We ran PET-OMAD-S (machine-learned potential) on CuCo2AlO4 [C2/m] (biaxially strained by -0.75% in the (001) plane) and found that its volume per atom is 10 Å3/atom. Experimentally, unstrained BaTiO3 (Pm-3m) has a volume of 13.14 Å³/atom (298 K, diffraction). When cubic perovskite BaTiO3 (uniaxial [110] strain of +1%) is calculated with GGA-PBEsol, the volume per atom is 13 Å3/atom.